DFT results

With PBE, we obtain for SrPbP (P-6m2) (at 2 GPa) a theoretical bandgap of 0.00 eV.
With LDA, we obtain for ZrNbSiGe (Pmm2) a theoretical bandgap of 0.00 eV.
With PBEsol, we obtain for intermetallic PtCuAl₂ (#164) a theoretical bandgap of 0.00 eV.
With PBEsol, we obtain for the gallium aluminum antimonide GaAlSb₂ (#160) (-2.4% equibiaxial strain in (0001)) a theoretical bandgap of 0.41 eV.
With LAK, we obtain for the tantalum niobium tungsten boride Ta₂Nb₂WB₅ (#166) a theoretical bandgap of 0.00 eV.
With PBEsol, we obtain for WTiCS (#187) (constrained to the TiWNS lattice) a theoretical bandgap of 0.00 eV.
In the lab, Ga3AlN4 (alloy, P63mc) shows a band gap of 3.95 eV (film, 106 nm, 300 K, spectroscopic ellipsometry). With PBE0@PBE, we obtain for the gallium aluminum nitride Ga₃AlN₄ (#6) (-2% equibiaxial strain in (001)) a theoretical bandgap of 4.31 eV.
In experiments on ZrS2 (P-3m1), the band gap is 1.68 eV (C6, indirect). With HSE03, we obtain for zirconium(IV) sulfide (ZrS₂) (#164) a theoretical bandgap of 1.24 eV.
Calculations on AlBNP (P-6m2) with r²SCAN0 (remark: doubtful: the k-mesh, or the interpolation on it, may be too coarse) yield a theoretical bandgap of 2.06 eV.
In the lab, Al0.5In0.5N (alloy, wurtzite, P63mc) shows an optical gap of 2.56 eV (film, sputtered on sapphire, degenerate n-type 10^20-10^21 cm-3, Burstein-Moss shifted). Calculations on the indium aluminum nitride InAlN₂ (#156) (-1% equibiaxial strain in (112̄0)) with PBEsol yield a theoretical bandgap of 0.97 eV.
With LDA, we obtain for the magnesium copper oxide MgCu₂O₄ (#227) a theoretical bandgap of 0.00 eV.
Calculations on HfSi₂O₆ (#5) with r²SCAN yield a theoretical bandgap of 5.78 eV.
Calculations on GaBAs₂ (#115) (constrained to the AlBAs₂ lattice) with PBE yield a theoretical bandgap of 0.37 eV.
Calculations on the niobium vanadium silicide NbVSi₄ (#22) (under an applied pressure of 2.5 GPa) with LDA yield a theoretical bandgap of 0.00 eV.
Calculations on Ga₂Tl₂Se₃Te (#160) with PBE+D3(BJ) yield a theoretical bandgap of 0.00 eV.
With revPBE, we obtain for soda ash (Na₂CO₃) (#12) (+1% equibiaxial strain in (010)) a theoretical bandgap of 4.45 eV.